Simulation summary

[GGA-PBEsol] CuAgSi4As6 [Cm]: theoretical energy band gap = 0.00 eV
[GGA-PBEsol] Al5Ga3P4As4 [P1], -1.5% uniaxial strain along [100]: theoretical energy band gap = 0.00 eV
[r²SCAN] Sr₂MoO₅ (strontium molybdenum oxide) [I4mm, tetragonal]: hole effective mass m_h* harmonically averaged over directions = 3.837 mₑ
[PET-MAD-S 1.6 (machine-learned potential)] TiGeSe [P4/nmm, tetragonal]: lowest Γ-point phonon frequency excluding acoustic modes (imaginary reported as negative) = 104.6 1/cm
[HSE06+D3(BJ)] C4H10N2O4 [P212121], at 4 GPa: theoretical energy band gap = 6.63 eV [experiment: C4H10N2O4 (P212121) at ambient pressure: optical gap = 5.1 eV (single crystal, UV-vis absorbance and diffuse reflectance edge)]
[PET-OMat-S (machine-learned potential)] Sn3GeTe4 [Fmmm]: volume per atom = 31.5 Å³ per atom
[HSE] MgCdS2 [Pmc21]: formation energy from the elements = -1.15 eV per atom
[DFT-LDA] Ga2AlN2P [Imm2], +1% biaxial strain in the (010) plane, other dimensions held: strain energy = 2.736 meV/atom, mean in-plane stress σ_∥ (positive = tensile) = 3.473 GPa
[rVV10] C5H5I3Zr [P21/m], at 1.5 GPa: volume per atom = 17.3 Å³ per atom
[r²SCAN] CoNi2InSb [P3m1]: compression modulus = 142 GPa
[GGA-PBEsol] ScZn5 [P6/mmm]: density ρ = 6.670 g/cc, average nearest-neighbor distance = 2.598 Å, a = 5.097 Å, c-axis lattice parameter = 4.115 Å, average distance from the Zn site to its first coordination shell = 2.536 Å
[mBEEF] Pd₂SrAsP₃ [Imm2, orthorhombic], -0.8% isotropic strain within the (010) plane: volume per atom = 19.8 Å³ per atom